DFT results

With r2SCAN+rVV10, we obtain for K2CaHfSe4 (#13) a magnetic moment per atom of 0.00 μ_B/atom. Calculations on Cs2YGaBr6 (#148) with r2SCAN+rVV10 yield a theoretical density of 4.04 g/cm^3 and an energy of cohesion of 3.60 eV/atom. With r2SCAN, we obtain for LuMg2Cr3S8 (R-3m) a theoretical density of 3.78 g/cm^3, a signed distance to the hull of all other phases (positive above) of 37 meV/atom and an energy of cohesion of 4.43 eV/atom. Calculations on RbPbVO4 (#173) with r2SCAN yield a magnetic moment per atom of 0.00 μ_B/atom. Calculations on CeNi4B (#191) with PBE yield an average volume per atom of 12.7 A^3/atom. With HSE06, we obtain for Tl2Fe3O3(SO4)2 (#150) an E_g (HSE06) of 0.94 eV. With PBE, we obtain for L10 iron platinum (#123) an average volume per atom of 14.0 A^3/atom. Experiment gives FePt (P4/mmm) a volume of 13.70 Å³/atom (diffraction). With HSEsol, we obtain for BaCu2SiSe4 (#40) a calculated bandgap energy of 2.46 eV. Experiment gives BaCu2SiSe4 (P3221) a band gap of 2.62 eV (powder). Calculations on Gd2AuO3F (#156) with r2SCAN yield a formation energy of -3.06 eV/atom. With r2SCAN linear response, mean field, we obtain for ordered W0.5Mo0.5Cl3 (#5) (transition: Curie) a linear-response mean-field estimate of the Curie point of 471 K. Calculations on YAuO2 (#166) with r2SCAN yield a theoretical density of 8.00 g/cm^3, a signed distance to the hull of all other phases (positive above) of 60 meV/atom and an energy of cohesion of 5.75 eV/atom. Calculations on V2CN (#194) with r2SCAN yield a K_0 of 327 GPa. With r2SCAN+rVV10, we obtain for Na5V3O8 (#1) a calculated bandgap energy of 0.22 eV. With r2SCAN+U, we obtain for Ca4Mn3O7 (R-3m) a theoretical density of 4.15 g/cm^3 and a signed distance to the hull of all other phases (positive above) of 23 meV/atom. Calculations on Rh2CdPb2 (#127) with r2SCAN yield a calculated bandgap energy of 0.00 eV. With r2SCAN, we obtain for LuAgSe2 (#164) a theoretical density of 7.87 g/cm^3, a signed distance to the hull of all other phases (positive above) of 10 meV/atom and an energy of cohesion of 4.41 eV/atom. In experiments on LuAgSe2 (orthorhombic, AgErSe2 type, P212121), the density is 7.64 g/cm³ (X-ray density). With r2SCAN, we obtain for MgRh4Zn3 (P4/mmm) a formation energy of -0.45 eV/atom. With HSE06, we obtain for MgZnSi2P4 (#5) a calculated direct gap E_g^dir of 2.03 eV. With HSE06, we obtain for CdIn2Te2Se2 (#5) a calculated direct gap E_g^dir of 1.55 eV. With r2SCAN+rVV10, we obtain for Cd3ZnSe4 (I-42m) a theoretical density of 5.57 g/cm^3, a signed distance to the hull of all other phases (positive above) of 5 meV/atom and an energy of cohesion of 2.81 eV/atom. Calculations on Cs3F (#221) with r2SCAN+rVV10 yield a formation energy of -1.36 eV/atom. Calculations on CeMgRe2B8 (Amm2) with r2SCAN yield a magnetic moment per atom of 0.00 μ_B/atom. With r2SCAN+U, we obtain for LiNiOsO4 (#74) a maximum local moment m_max of 1.60 Bohr magnetons, a saturation magnetic polarisation J_s of 0.14 T, an unsigned degree of spin polarisation at E_F of 18 % and a min(E_non-FM) − E_FM of -86.3 meV per magnetic atom. With DD-r2SCANH with spin-orbit coupling, we obtain for Rb(ClO4)He (#216) a calculated bandgap energy of 11.60 eV. With r2SCAN+rVV10, we obtain for dicopper tin trisulfide (#5) a theoretical density of 4.79 g/cm^3, a signed distance to the hull of all other phases (positive above) of 39 meV/atom, an energy of cohesion of 3.90 eV/atom and a DOS at the Fermi level of 0.02 per eV per atom. Measurements on Cu2SnS3 (cubic, F-43m) find a density of 4.68 g/cm³ (experimental, not X-ray). Calculations on Li4RhOsO6 (#5) with r2SCAN yield a theoretical density of 6.38 g/cm^3, a signed distance to the hull of all other phases (positive above) of -12 meV/atom and an energy of cohesion of 4.76 eV/atom. Calculations on Ba2CrRuO6 (#186) (double counting: following, kelvin: 600) with PBEsol+DMFT at 600 K yield a smaller of the magnetic-ion shares of the valence and conduction band edge states in DMFT, taken as 0 when no gap exists or a wide band sets it of 44 %. Calculations on Cr3ReO8 (#10) with r2SCAN yield an average volume per atom of 10.0 A^3/atom. With r2SCAN+U, we obtain for RaBaFeWO6 (#66) a theoretical density of 8.32 g/cm^3. With HSE06, we obtain for MgMnS2 (#60) a calculated direct gap E_g^dir of 3.43 eV. With r2SCANh, we obtain for KCu3O4 (#123) an average volume per atom of 14.4 A^3/atom. With HSE06, we obtain for β-MoSi2 (P6222) a calculated direct gap E_g^dir of 1.11 eV.